DFT results

Crystal & Space group & Case & experimental value & Theory & Remark & Result \\
\hline
Be8HfTi3 & Fmmm & - & - & r2SCAN-L & - & calculated energy band gap 0.00 eV \\
CeNi2Si2 & I4/mmm & - & volume = 15.60 Å³/atom (diffraction) & SevenNet-0 (machine-learned potential) & - & atomic volume 15.5 Å3/atom \\
β-CsPbI3 & - & - & - & hybrid DFT (HSE06) & - & calculated direct gap E_g,dir 2.112 eV \\
Ni6PdCo & P4/mmm & - & - & MACE-MPA-0 (machine-learned potential) & without LO-TO splitting & highest optical phonon frequency at Γ 259 cm⁻¹ \\
AlTe & C2/m & on the lattice of GaTe & - & HSE06@PBE & - & calculated energy band gap 1.96 eV \\
Ti10Mn8FeRu & I4/mmm & - & - & DFT-PBEsol & - & unit cell dimension a 4.178 angstrom; cell length c 29.54 angstrom; density 6.923 g/cc; ⟨d_NN⟩ 2.551 angstrom \\
CsHgNO3Cl2 & P6_3/mmc & - & - & LAK & doubtful: it includes the strain energy of another functional's geometry & heat of formation -0.98 eV/atom \\
ScPt5As & P4/mmm & - & - & hybrid DFT (HSE06) & - & heat of formation -0.95 eV/atom \\
MnFe6Al5 & Cmmm & -3% biaxial strain in the (001) plane & - & PBEsol+DMFT & - & largest long-lived d-shell local moment in the paramagnetic state 2.091 μ_B; max. instantaneous d moment 2.655 μ_B \\
ordered InAs0.375Sb0.625 & C222 & under uniaxial strain of -2.4% in the [100] direction & - & hybrid DFT (HSE06) & - & near-Fermi-level density of states (DOS, window half-width ≈ 0.4 eV) 0.366 states/eV per atom \\
H3Se2 & P1 & - & - & rev-vdW-DF2 & - & effective mass of electrons 0.46 m_e \\
Ta7Pt6 & R-3m & under uniaxial strain of -1% in the [11-20] direction & - & MACE-MPA-0 (machine-learned potential) & - & atomic volume 16.7 Å3/atom \\
tetragonal BaTiO3 & P4mm & - & - & r2SCAN+D3(BJ)-ATM & - & structural energy difference relative to the Amm2 form 1.26 meV atom⁻¹ \\
MgPd6Ga & P4/mmm & - & - & PET-OMAD-S (machine-learned potential) & - & B_0 154 GPa \\
CsCl-type TiIr & - & at a pressure of 12 GPa & - & DFT (r2SCAN) & - & near-Fermi-level density of states (DOS, window half-width ≈ 0.2 eV) 1.638 states/eV per atom \\
NbSe2 & I4_1/a & - & - & DFT (r2SCAN) & - & lowest zone-centre optic mode frequency (negative when imaginary) 23.86 cm⁻¹ \\
MnFe4Co4Ni & P4mm & under uniaxial strain of +1.5% in the [110] direction & - & DFT (r2SCAN) & - & near-Fermi-level density of states (DOS, window half-width ≈ 0.2 eV) 0.853 states/eV per atom; spin polarization ratio near the Fermi energy -58.91 %; maximum local spin moment 3.118 μ_B \\
TiS & P-6m2 & - & TiS (R-3m): volume = 14.86 Å³/atom (diffraction) & MS-PBEl & - & atomic volume 14.9 Å3/atom \\
HgPb3S3Se & Pmmm & - & - & PET-MAD-S 1.6 (machine-learned potential) & - & heat of formation -0.52 eV/atom \\
Hf3Co6B3Si2Ge & Fmm2 & -2.25% biaxial strain in the (001) plane, other dimensions held & - & WC & - & calculated energy band gap 0.00 eV \\
Y3ScGa2Se6 & Cm & under biaxial strain of +1.6% in the (100) plane & - & DFT (r2SCAN) & - & near-Fermi-level density of states (DOS, window half-width ≈ 0.4 eV) 0.465 states/eV per atom; E(ε) − E(0) 3.841 meV atom⁻¹; mean in-plane stress σ_∥ (positive = tensile) 1.577 GPa \\
Lu3O4I & P4/mmm & - & - & DFT (r2SCAN) & - & atomic volume 17.1 Å3/atom \\
ordered Ba3Mo0.5W0.5O6 & R-3 & under biaxial strain of -1% in the (10-10) plane & - & DFT-PBEsol & doubtful & effective mass of electrons 1.57 m_e \\
SiC2N4 & Pn-3m & ε_biax = +3% in the (001) plane, all other strains zero & - & HSE06+BSE & - & binding energy E_b of the lowest-energy direct exciton 2.059 eV; E_opt (first bright exciton) 4.131 eV; RI at 589 nm (incl. excitons) 1.722 \\
Sr2CN2Cl2 & P-3m1 & - & - & rSCAN & - & heat of formation -1.73 eV/atom \\
YFeGe & P4/nmm & - & - & MACE-MPA-0 (machine-learned potential) & doubtful: it relaxed to a cell whose proportions differ from the given one's by over 8% & atomic volume 18.4 Å3/atom \\
ordered AgAl0.75Ga0.25Te2 & Cm & - & - & DFT-PBEsol & - & near-Fermi-level density of states (DOS, window half-width ≈ 0.4 eV) 0.102 states/eV per atom \\
Ti2Mo2CN & Imm2 & -4.5% biaxial strain in the (100) plane & - & PET-MAD-S 1.6 (machine-learned potential) & - & atomic volume 11.7 Å3/atom \\
cubic CsHgCl3 & Pm-3m & - & - & DFT-PBEsol & - & B_0 35 GPa \\
Ne & Im-3m & - & - & rVV10 & doubtful: two programs disagree under rVV10 & atomic volume 18.3 Å3/atom \\
C7H4BrNSe & P2_1 & - & - & DFT (LDA) & doubtful: it includes the strain energy of another functional's geometry & heat of formation 0.10 eV/atom \\
Ta5Mn4Ni & P4/mmm & under biaxial strain of +2% in the (001) plane & - & optB86b-vdW & - & calculated energy band gap 0.00 eV \\